Calculated properties

According to DFT-r2SCAN, S2Se2TeZn5 [Imm2] has a volume of 22 Å³ per atom.

According to SevenNet-l3i5 (machine-learned potential), GeNiRuSi [Pmn21] has a volume of 14 Å³ per atom.

According to DFT-PBE, ordered GaP0.25As0.75 [R3m] has a volume of 23 Å³ per atom.

At the DFT (LDA) level, VS2 [P-3m1] shows a volume of 15 Å³ per atom.

In experiments on CdTe (F-43m), the volume is 34.01 Å³/atom (diffraction). At the DFT-PBEsol level, wurtzite cadmium telluride [P63mc] shows a volume of 35 Å³ per atom.

At the DFT-PBEsol level, Hf2N8Si3Zr [P1] shows a volume of 12 Å³ per atom.

At the DFT (LDA) level, Cd2Zn2TeSe3 [R3m] shows a volume of 26 Å³ per atom.

Measurements on O7P2V (P21) find a volume of 12.38 Å³/atom (diffraction). According to DFT-r2SCAN, O7P2V [P21] has a volume of 13 Å³ per atom.